- S$_8$SnZr$_4$ (space group R-3m): r²SCAN electronic density of states near the Fermi level (within about 0.4 eV) 0.390 states/eV per atom
- hexagonal LaH3O3 (space group P63/m): HSE calculated largest gap near E$_F$ 5.415 eV, calculated electronic gap between occupied and empty levels 5.415 eV
- Pt2S3Se (space group Cm), sheet, 1 layer: PET-MAD-S 1.6 (machine-learned potential) (remark: doubtful: it includes the strain energy of another functional's geometry) E$_f$ -0.4 eV/atom
- Nb$_2$S$_2$Se$_4$W (space group Cm): rVV10 E$_f$ -0.8 eV/atom
- I$_4$STl$_6$ (space group P4/mnc), Cd$_{\mathrm{Tl}}$ center (site 1 of 2), 1 in every 24 substituted: LDA (remark: doubtful: the moment doesn't fit the electron count, so bands are partly filled on this k-mesh) net spin magnetisation per cell 0.501 Bohr magnetons, highest spin moment of any atom 0.239 Bohr magnetons
- Al$_2$Ir$_2$NiZnZr$_3$(010) slab (space group Amm2), film 18.3 angstroms in thickness: GGA-PBEsol surface energy 2.4 J/m2
- IrPtZr$_4$ (space group P4/mcc): PET-MAD-S 1.6 (machine-learned potential) lowest zone-center optical phonon frequency (negative if imaginary) 67.64 1/cm
- BaO$_4$W(001) slab (space group P2$_1$/m), film 14.6 angstroms in thickness: HSE VBM depth below vacuum 7.0 eV
- famatinite-type Cu$_3$SbSe$_4$, Ag$_{\mathrm{Cu}}$ center (site 1 of 2), 1 in every 12 substituted: r²SCAN electronic density of states near the Fermi level (within about 0.4 eV) 0.330 states/eV per atom
- Co$_6$Cu$_2$Nb$_3$Ta (space group Cm), neutral Ta$_{\mathrm{Nb}}$ center (next to 10 Co, 2 Cu, 3 Nb and 1 Ta), supercell size: 36 atoms: HSE electronic density of states near the Fermi level (within about 0.4 eV) 0.667 states/eV per atom
- Hf3S2Se2Te2 (space group C2): HSE06+D3 calculated bandgap energy 0.8 eV
- CaPtSi(001) slab (space group P2$_1$3), film 12.6 angstroms in thickness: GGA-PBEsol calculated bandgap energy 0.0 eV
- AgO$_6$Sr$_5$ (space group C2/m): r2SCAN+D4 E$_f$ -2.5 eV/atom
- La$_2$O$_3$ (space group R-3), Sr$_{\mathrm{La}}$ center (site 2 of 3), 1 in every 12 substituted: GGA-PBEsol energy of substitution 3.6 eV
- Lu2PbCl2 (space group R-3m), sheet, 2 layers: HSE03 electron affinity 3.3 eV
- AuCdKS$_2$(010) slab (space group P2/c), film 21.4 angstroms in thickness: SCAN+rVV10 VBM depth below vacuum 5.1 eV
- AgCs$_4$CuNb$_2$S$_8$ (space group F222): BEEF-vdW (remark: doubtful: it includes the strain energy of another functional's geometry) formation energy referenced to the Fddd phases of Cs$_2$AgNbS$_4$ and Cs$_2$CuNbS$_4$ 6.328 meV/atom
- Fe$_2$OS$_2$Sr (space group Pmmn): PBEsol+DMFT (remark: not the ground state) largest screened d-shell local moment in the paramagnetic phase 3.257 Bohr magnetons, largest instantaneous d-electron local moment 3.357 Bohr magnetons
- La$_2$Ni$_3$Si$_4$Zn (space group P-4m2), neutral Si$_{\mathrm{Ni}}$ center (4-fold site), supercell size: 30 atoms: r²SCAN average displacement of first-nearest-neighbor atoms away from the defect site 0.095 Å, maximum host-atom displacement Δr$_{max}$ 0.100 Å
- AlMnSi (space group I4mm), Ge$_{\mathrm{Si}}$ center, 1 in every 16 substituted: r²SCAN lattice constant a 3.005 Å, c-axis length 7.928 Å, doped-site bond distance d$_{avg}$, averaged over the 14 nearest neighbours 2.682 Å, relative change in volume per atom 0.474 %
- PPtS (space group P2$_1$3), Br$_{\mathrm{S}}$ center, 1 in every 16 substituted: GGA-PBEsol electronic density of states near the Fermi level (within about 0.4 eV) 0.455 states/eV per atom
- PrO (space group Fm-3m), La substituting for Pr, 1 in 16: HSE net spin magnetisation per cell 32.47 Bohr magnetons, highest spin moment of any atom 2.124 Bohr magnetons
- LaMnSi(100) slab (space group P4/nmm), film 4.0 angstroms in thickness: GGA-PBEsol workfunction 3.0 eV [experimental value: LaMnSi (P4/nmm): work function 3.2 eV]
- CoNi$_3$Sn$_2$Y$_4$ (space group Cm): HSE electronic density of states near the Fermi level (within about 0.4 eV) 0.501 states/eV per atom